Q: What does PBE give for ordered Ba0.5Sr0.5TiO3 (#225)?
A: The lattice constant a is 7.970 Å, the density is 5.468 g/cm³, the mean distance to the nearest neighbour is 2.157 Å, the shortest distance from O to its first shell of neighbours is 1.992 Å and the longest distance from O to its first shell of neighbours is 1.992 Å.

Task: estimate the r2SCAN result for HfTi3N4 (C2/m).
Answer: lattice constant a 10.10 Å, lattice constant b 3.057 Å, lattice constant c 5.310 Å, density 7.778 g/cm³, mean distance to the nearest neighbour 2.119 Å and β of the conventional cell 99.88 °

Q: What does PBE give for ordered Cd0.5Hg0.5S0.5Te0.5 (#3) (+1.5% equibiaxial strain in (100))?
A: The lattice constant a is 7.696 Å, the lattice constant b is 4.408 Å, the lattice constant c is 10.18 Å, the density is 6.823 g/cm³, the mean distance to the nearest neighbour is 2.645 Å and the shortest distance from Cd to its first shell of neighbours is 2.539 Å.

Q: What does PBEsol give for Ta2WC3 (#12) (-0.5% equibiaxial strain in (001))?
A: The lattice constant a is 13.51 Å, the lattice constant b is 3.104 Å, the lattice constant c is 6.241 Å, the density is 15.15 g/cm³, the mean distance to the nearest neighbour is 2.187 Å and the shortest distance from C to its first shell of neighbours is 2.184 Å.

Task: estimate the PBEsol result for ordered Ta1.5Nb0.5O5 (#6) (-1.2% equibiaxial strain in (001)).
Answer: lattice constant a 6.705 Å, lattice constant b 3.815 Å, lattice constant c 7.711 Å, density 6.912 g/cm³, mean distance to the nearest neighbour 1.915 Å and shortest distance from O to its first shell of neighbours 1.857 Å

Q: What does PBEsol give for antifluorite rubidium(I) oxide?
A: The lattice constant a is 6.687 Å, the density is 4.153 g/cm³ and the mean distance to the nearest neighbour is 2.895 Å.
When it is measured, a = 6.74 Å (fluorite, X-ray diffraction) and the density is 4 g/cm³.

Task: estimate the PBEsol result for GaBP2 (#156) (+0.5% equibiaxial strain in (0001)).
Answer: lattice constant a 3.509 Å, lattice constant c 5.907 Å, density 3.756 g/cm³, mean distance to the nearest neighbour 2.081 Å, shortest distance from B to its first shell of neighbours 1.977 Å and longest distance from B to its first shell of neighbours 2.114 Å

Task: estimate the PBEsol result for tetragonal TaNi3.
Answer: lattice constant a 3.589 Å, lattice constant c 7.395 Å, density 12.45 g/cm³ and mean distance to the nearest neighbour 2.538 Å
Measurements on it find a = 3.627, c = 7.455 Å (diffraction).

Task: estimate the PBE result for Si2GeO6 (#21) (-2.4% equibiaxial strain in (001)).
Answer: lattice constant a 5.043 Å, lattice constant b 8.884 Å, lattice constant c 5.864 Å, density 2.842 g/cm³, mean distance to the nearest neighbour 1.632 Å and shortest distance from Ge to its first shell of neighbours 1.739 Å

Q: What does PBE+U give for V2Sb2Fe2O9 (#14)?
A: The lattice constant a is 6.146 Å, the lattice constant b is 8.410 Å, the lattice constant c is 8.114 Å and the β of the conventional cell is 90.10 °.

Task: estimate the r2SCAN result for calcite lutetium orthoborate (#167) (+2% equibiaxial strain in (0001)).
Answer: lattice constant a 5.026 Å, lattice constant c 15.78 Å, density 6.748 g/cm³, mean distance to the nearest neighbour 1.561 Å, shortest distance from O to its first shell of neighbours 1.387 Å and longest distance from O to its first shell of neighbours 1.387 Å
In experiments on unstrained LuBO3 (calcite type, R-3c), a = 4.913, c = 16.214 Å. In experiments on unstrained LuBO3 (phase not stated), the density is 6.9 g/cm³.

Task: estimate the PBE+D3(BJ) result for Bi3Te2Se (P3m1) (-0.8% biaxial strain in the (0001) plane).
Answer: lattice constant a 4.319 Å, lattice constant c 23.64 Å, density 8.357 g/cm³, mean distance to the nearest neighbour 3.042 Å, shortest distance from Bi to its first shell of neighbours 2.899 Å and longest distance from Bi to its first shell of neighbours 3.254 Å

Q: What does PBEsol give for zirconium(IV) oxide (#137) (+3.6% equibiaxial strain in (001))?
A: The lattice constant a is 3.714 Å, the lattice constant c is 5.115 Å, the density is 5.800 g/cm³, the mean distance to the nearest neighbour is 2.107 Å, the shortest distance from O to its first shell of neighbours is 2.107 Å and the longest distance from O to its first shell of neighbours is 2.107 Å.
When unstrained ZrO2 (P42/nmc) is measured, a = 3.596, c = 5.177 Å (diffraction). When unstrained ZrO2 (tetragonal, P42/nmc) is measured, the density is 6.1 g/cm³.

Q: What does LDA give for C54-titanium disilicide (-1% equibiaxial strain in (001))?
A: The lattice constant a is 4.686 Å, the lattice constant b is 8.056 Å, the lattice constant c is 8.480 Å, the density is 4.317 g/cm³, the mean distance to the nearest neighbour is 2.508 Å and the shortest distance from Ti to its first shell of neighbours is 2.520 Å.
In the lab, TiSi2 (Fddd) shows a = 4.8, b = 8.268, c = 8.552 Å (diffraction, on the paper's own axes). In the lab, unstrained TiSi2 (Fddd) shows a density of 4.13 g/cm³ (pycnometry).

Task: estimate the r2SCAN result for rock-salt germanium(II) telluride.
Answer: lattice constant a 5.975 Å, density 6.236 g/cm³ and mean distance to the nearest neighbour 2.987 Å
In experiments on it, a = 6.012 Å (β, cubic) and the density is 5.97 g/cm³ (NaCl type, solid at the melting point).

Q: What does r2SCAN give for ordered SnS0.25Se0.25Te0.5 (#6) (+1.6% equibiaxial strain in (001))?
A: The lattice constant a is 6.602 Å, the lattice constant b is 4.259 Å, the lattice constant c is 8.796 Å, the density is 5.647 g/cm³, the mean distance to the nearest neighbour is 2.779 Å and the shortest distance from Te to its first shell of neighbours is 2.976 Å.

Q: What does PBEsol give for iron distannide (#69) (+1% axial strain in the [001] direction)?
A: The lattice constant a is 5.240 Å, the lattice constant b is 9.082 Å, the lattice constant c is 9.205 Å, the density is 8.894 g/cm³, the mean distance to the nearest neighbour is 2.709 Å and the shortest distance from Fe to its first shell of neighbours is 2.620 Å.

Q: What does PBEsol give for Al4HfZrC5 (#160) (+1.2% equibiaxial strain in (0001))?
A: The lattice constant a is 3.361 Å, the lattice constant c is 40.54 Å, the density is 5.498 g/cm³, the mean distance to the nearest neighbour is 2.090 Å, the shortest distance from Zr to its first shell of neighbours is 2.362 Å and the longest distance from Zr to its first shell of neighbours is 2.377 Å.

Q: What does PBE give for InGaO3 (#8) (-2.4% axial strain in the [010] direction)?
A: The lattice constant a is 13.03 Å, the lattice constant b is 3.193 Å, the lattice constant c is 6.128 Å, the density is 6.168 g/cm³, the mean distance to the nearest neighbour is 1.965 Å and the shortest distance from O to its first shell of neighbours is 1.900 Å.

Q: What does PBE give for MoN (P63/mmc) (-3% uniaxial strain along [0001])?
A: The lattice constant a is 2.884 Å, the lattice constant c is 11.07 Å, the density is 9.158 g/cm³, the mean distance to the nearest neighbour is 2.152 Å, the shortest distance from N to its first shell of neighbours is 2.139 Å and the longest distance from N to its first shell of neighbours is 2.192 Å.
In the lab, unstrained MoN (hexagonal) shows a density of 9.2 g/cm³ (298 K).

Q: What does r2SCAN give for AlGaHfMoO8 (#8) (-1.2% equibiaxial strain in (010))?
A: The lattice constant a is 12.32 Å, the lattice constant b is 3.834 Å, the lattice constant c is 6.414 Å, the density is 5.737 g/cm³, the mean distance to the nearest neighbour is 1.842 Å and the shortest distance from Mo to its first shell of neighbours is 1.763 Å.

Task: estimate the r2SCAN result for CdBiS2Br (C2/m).
Answer: lattice constant a 13.08 Å, lattice constant b 4.031 Å, lattice constant c 9.655 Å, density 6.077 g/cm³, mean distance to the nearest neighbour 2.650 Å and β of the conventional cell 91.54 °
Experimentally, it has a = 12.977 Å (293.15 K, X-ray diffraction, on the paper's own axes).

Task: estimate the PBEsol result for magnesium germanium nitride (#156) (+3% equibiaxial strain in (0001)).
Answer: lattice constant a 3.305 Å, lattice constant c 5.289 Å, density 4.146 g/cm³, mean distance to the nearest neighbour 1.898 Å, shortest distance from Ge to its first shell of neighbours 1.768 Å and longest distance from Ge to its first shell of neighbours 1.768 Å
In experiments on unstrained MgGeN2 (Pna21), the density is 4.41 g/cm³ (X-ray density, X-ray powder diffraction).

Task: estimate the PBEsol result for BaB2ZrO6 (#148) (-2% equibiaxial strain in (0001)).
Answer: lattice constant a 5.066 Å, lattice constant c 17.42 Å, density 4.454 g/cm³, mean distance to the nearest neighbour 1.578 Å, shortest distance from O to its first shell of neighbours 1.373 Å and longest distance from O to its first shell of neighbours 1.373 Å